crystal & space group & case & functional & remark & mean atomic volume [Å³/atom] & measured \\
\hline
RhB2 & Pmmn & - & PET-OMAD-S (machine-learned potential) & - & 9.0 & - \\
LaZnPO & R-3m & -1.5% uniaxial strain along [11-20] & r²SCAN & - & 18.4 & - \\
BaZn2P2 & Fmmm & - & MACE-MPA-0 (machine-learned potential) & doubtful: it relaxed to a cell whose proportions differ from the given one's by over 8% & 20.9 & BaZn2P2 (I4/mmm): volume = 21.37 Å³/atom (diffraction) \\
SrAlSnH & P3m1 & - & PET-OMat-S+D3(BJ) (machine-learned potential) & - & 21.6 & - \\
Zr2N2O & I4/mmm & +0.8% biaxial strain in the (001) plane & LAK & - & 18.3 & - \\
β-PbO2 & - & - & PET-MAD-S 1.6 (machine-learned potential) & - & 14.2 & volume = 13.88 Å³/atom (diffraction) \\
MgYInCu & F-43m & - & TM & - & 20.5 & - \\
La2Ni3Ge & R-3m & - & GGA-PBEsol & - & 16.9 & - \\
BaSnF6 & R-3m & - & r²SCAN+SOC & - & 15.1 & - \\
Nb2VZn & P4/mmm & - & MACE-MPA-0 (machine-learned potential) & - & 16.0 & - \\
BaSrAlGe & Amm2 & - & MS-B86bl & - & 34.2 & - \\
NbTa5 & Cmmm & - & BEEF-vdW & - & 18.3 & - \\
AgAlS2 & R-3m & - & PBEsol+D3 & - & 19.0 & AgAlS2 (P3m1): volume = 18.14 Å³/atom (diffraction) \\
Hf3Pt2SSe9 & P3m1 & -0.5% uniaxial strain along [1-100] & r²SCAN+rVV10 & - & 23.6 & - \\
Ca2AgAuP2 & C2/m & - & LDA & - & 19.7 & - \\
WAlC2 & P3m1 & - & LAK & - & 12.8 & - \\
zinc-blende GaN & - & +2.25% uniaxial strain along [111] & r²SCAN & - & 11.6 & unstrained GaN (P63mc): volume = 11.52 Å³/atom (diffraction) \\
Ti6BP2 & P-62m & - & HSE06 & - & 13.8 & - \\
Pb2CdS3 & Immm & +4.5% biaxial strain in the (001) plane & HSE06 & - & 25.9 & - \\
Mg2CdN2 & I4/mmm & - & PBEsol+D3(BJ) & - & 12.4 & - \\
ordered BaZr0.5Ti0.5N2 & P4mm & - & GGA-PBEsol & - & 16.7 & - \\
ordered CdGeP1.5As0.5 & C2 & - & SevenNet-l3i5+D3(BJ) (machine-learned potential) & - & 23.0 & - \\
β-Nb2N & P-31m & - & HSE06 & - & 13.2 & - \\
ordered LiSn0.5Ge0.5Se1.5S0.5 & Cm & -1.6% biaxial strain in the (100) plane & SevenNet-0 (machine-learned potential) & - & 24.3 & - \\